[r2SCAN+rVV10] tetragonal CaScGe (No. 129): E_form = -0.75 eV per atom
[DFT (r2SCAN)] orthorhombic Mo2P (No. 38): E_form = -0.31 eV per atom
[DFT (r2SCAN)] PbY2Th2O6 (I4/mmm): E_form = -3.54 eV per atom
[DFT (r2SCAN)] Li2TeO4 (C2/m): E_form = -1.64 eV per atom
[r2SCAN+rVV10] monoclinic BiO2 (No. 15): E_form = -1.18 eV per atom
[DFT (r2SCAN)] orthorhombic CsTaMoO6 (No. 74), spin polarization neglected: E_form = -2.59 eV per atom
[r2SCAN+rVV10] tetragonal RbMgAs (No. 129): E_form = -0.84 eV per atom
[DFT (PBE)] rhombohedral PdGaO2 (No. 166): E_form = -1.22 eV per atom
[r2SCAN+rVV10] CsAlSiSe4 (I-4): E_form = -1.05 eV per atom
[HSE06+D3] lautite (CuAsS) (Pnma): E_form = -0.22 eV per atom [measured: formation enthalpy -64.3 kJ/mol, or -0.222 eV per atom (at 298 K, by electromotive force measurements)]
[DFT (r2SCAN)] tetragonal SrLaAlO4 (No. 107): E_form = -3.46 eV per atom
[r2SCAN+rVV10] Rb2LiAlH6 (P-3m1): E_form = -0.38 eV per atom